With r²SCAN+rVV10, we obtain for cubic Br$_6$K$_2$Te in Fm-3m, #225 an atomic volume of 33 Å3/atom. When it is measured, the volume is 34.47 Å³/atom (diffraction).
With r²SCAN+rVV10, we obtain for Hf$_7$N$_2$O$_{11}$ in P1, #1 an atomic volume of 11 Å3/atom.
With r2SCAN, we obtain for BaMg$_3$Zn$_2$ intermetallic in P6/mmm, #191 an atomic volume of 25 Å3/atom.
With r2SCAN, we obtain for wolframite-type MnO$_4$Re an atomic volume of 11 Å3/atom.
Calculations on RbOH·H2O in Cmc21 with r²SCAN+D3 yield an atomic volume of 11 Å3/atom.
With PBE, we obtain for NaLi3Cl4 in P-43m an atomic volume of 23 Å3/atom.
Calculations on the potassium ruthenium chloride K$_3$Ru$_2$Cl$_9$ in R3, #146 with r²SCAN+U yield an atomic volume of 25 Å3/atom.
Calculations on the zinc indium bromide ZnIn$_2$Br$_4$ in P2$_1$, #4 with PBE yield an atomic volume of 38 Å3/atom.
Calculations on NO3Br in P212121 with r²SCAN+D4 yield an atomic volume of 16 Å3/atom.
With r2SCAN, we obtain for 2H-AgInO$_2$ an atomic volume of 15 Å3/atom. In the lab, AgInO2 (R-3m) shows a volume of 14.63 Å³/atom (diffraction).
With r²SCAN+D4, we obtain for Cl$_4$S in P-1, #2 an atomic volume of 29 Å3/atom.
Calculations on the copper aluminum chloride CuAlCl$_4$ in Pc, #7 with r²SCAN+rVV10 yield an atomic volume of 23 Å3/atom. In the lab, CuAlCl4 (Pna21) shows a volume of 25.06 Å³/atom (293 K, diffraction).
With HSE06, we obtain for LuY2O4I in Cmc21 an atomic volume of 17 Å3/atom.
Calculations on the tantalum aluminum boride Ta$_5$Al$_3$B in P6$_3$/mcm, #193 with r2SCAN yield an atomic volume of 16 Å3/atom.
Calculations on the cobalt oxide CoO$_2$ in I-42d, #122 with r²SCAN+U yield an atomic volume of 19 Å3/atom. As measured, CoO2 (Cm) has a volume of 10.12 Å³/atom (diffraction).
Calculations on the indium iodide InI in Cmcm, #63 with PBE yield an atomic volume of 39 Å3/atom. When it is measured, the volume is 37.35 Å³/atom (diffraction).